When rhombohedral MoLiC2 in R-3m is calculated with PET-OMat-S (machine-learned potential), the formation enthalpy is 0.5 eV per atom.
We ran MACE-MPA-0 (machine-learned potential) on the (100) face of orthorhombic GeZrO4 in Cmmm (film 9.9 angstroms in thickness) and found that its γ_surf is 0.8 J/m².
We ran optB88-vdW on F incorporated on the S sublattice (3-fold site) in rhombohedral ZnPbS2 in R3m (1 out of 14) and found that its calculated max. energy gap near EF is 0.924 eV and its calculated E_LUMO − E_HOMO is 0.000 eV.
When the (100) face of tetragonal Al2NiNb in I-4m2 (film 5.7 angstroms in thickness) is calculated with DFT (r2SCAN), the WF is 4.3 eV.
We ran DFT (PBEsol) on Hf incorporated on the Ti sublattice in tetragonal ordered Zr0.5Ti0.5N in P4/mmm (1 out of 8) and found that its lattice parameter a is 3.130 Å, its lattice constant c is 4.420 Å, its average bond length at the dopant site (6 nearest neighbors) is 2.226 Å and its change in cell volume per atom is 1.119 %.
When a neutral missing Ga atom in tetragonal GaInAg2Se4 in I-4 (supercell of 32 atoms) is calculated with DFT (PBEsol), the average outward movement of the atoms coordinating the defect site is -0.180 Å and the maximum atomic displacement in the host lattice is 0.229 Å.
When a neutral Mo-on-W antisite in WMoS3Te in P3m1 (24-atom cell) is calculated with r²SCAN+D3(BJ), the average outward movement of the atoms coordinating the defect site is 0.004 Å and the maximum atomic displacement in the host lattice is 0.008 Å.
When Heusler AlRu2Nb is calculated with DFT (PBE), the lattice parameter a is 6.183 Å, the ρ is 9.050 g cm⁻³, the average nearest-neighbour interatomic distance is 2.677 Å and the shortest interatomic distance is 2.677 Å. In the lab, it shows a = 6.135 Å (diffraction).
When Ge incorporated on the Ga sublattice (site 3 of 6) in monoclinic Ga3AsSb2 in Pm (1 out of 12) is calculated with DFT (PBE) (remark: doubtful: it includes the strain energy of another functional's geometry), the energy of substitution is 0.7 eV.
We ran DFT (PBEsol) on a neutral missing Ta atom (site 1 of 2) in monoclinic Ta2ScLuO8 in P2 (supercell of 24 atoms) (remark: doubtful) and found that its net spin magnetisation per cell is 2.405 Bohr magnetons and its largest local spin magnetic moment μ_spin is 0.557 Bohr magnetons.
When triclinic Al4Ga4Si3GeO20 in P1 is calculated with DFT (r2SCAN), the electron effective mass is 0.42 mₑ.
We ran DFT (PBE) on the (11-20) surface of MgO2 in R-3m (7.9 Å film) (remark: doubtful: it includes the strain energy of another functional's geometry) and found that its γ_surf is 1.4 J/m².
We ran PBE+D3(BJ) on a freestanding sheet of trigonal MoSTe in P3m1 (N = 4 layers) (remark: doubtful) and found that its density of states N(E) averaged over approximately EF ± 0.2 eV is 0.086 states/eV per atom.
We ran hybrid DFT (HSE06) on F incorporated on the O sublattice (site 1 of 2) in rhombohedral ScYO3 in R32 (1 out of 18) and found that its calculated max. energy gap near EF is 5.665 eV, its calculated E_LUMO − E_HOMO is 0.000 eV, its net spin magnetisation per cell is 1 Bohr magnetons and its largest local spin magnetic moment μ_spin is 0.174 Bohr magnetons. Experimentally, ScYO3 (phase not stated) has a band gap of 5.8 eV (film, co-sputtered on Ge).
We ran PBE+D3 on rhombohedral ZnMgSi2O6 in R3 (remark: doubtful) and found that its directionally averaged hole effective mass (harmonic mean) is 2.268 mₑ.
When a neutral missing N atom (site 3 of 3) in triclinic Zr3CN2 in P-1 (supercell of 24 atoms) is calculated with DFT (PBE), the average outward movement of the atoms coordinating the defect site is 0.059 Å and the maximum atomic displacement in the host lattice is 0.066 Å.
When orthorhombic CoMo3B3 in Cmcm is calculated with MACE-MPA-0 (machine-learned potential), the atomic volume is 10 Å3/atom.
We ran DFT (PBE) on Mn incorporated on the Ti sublattice in cubic PtTiSi in F-43m (12.5% Mn-doped) and found that its lattice parameter a is 5.894 Å, its average bond length at the dopant site (4 nearest neighbors) is 2.554 Å and its change in cell volume per atom is -0.172 %.
When orthorhombic Ga2InP3 in Imm2 is calculated with DFT (PBE) (remark: doubtful: it includes the strain energy of another functional's geometry), the formation enthalpy is -0.3 eV per atom.
We ran DFT (LDA) on Sn substituting for Al (site 1 of 4) in Al4PAs3 in R3m (under +3% of biaxial strain in the (0001) plane ({111} on the underlying cubic axes), 1 in 16) (remark: doubtful: it includes the strain energy of another functional's geometry) and found that its energy of substitution is 1.4 eV.
We ran DFT (r2SCAN) on Ge incorporated on the Si sublattice (next to 6 Co and 3 Pd) in hexagonal PdCoSi in P-62m (1 out of 9) (remark: doubtful) and found that its net spin magnetisation per cell is 10.16 Bohr magnetons.
We ran PBE+D3(BJ) on the (10-10) face of wurtzite InP in P63mc (film 7.3 angstroms in thickness) (remark: doubtful: it includes the strain energy of another functional's geometry) and found that its γ_surf is 0.7 J/m². Measurements on InP (F-43m) find a surface energy of 0.86 J/m² ((110) face, fracture surface energy).
We ran r²SCAN+rVV10 on a sheet of BiSbTe3 in R3m (3 layers) (remark: doubtful) and found that its valence band maximum below the vacuum level is 4.9 eV.
We ran RPBE on the (100) surface of IrGa3 in P42/mnm (16.2 Å film) and found that its calculated band gap is 0.0 eV.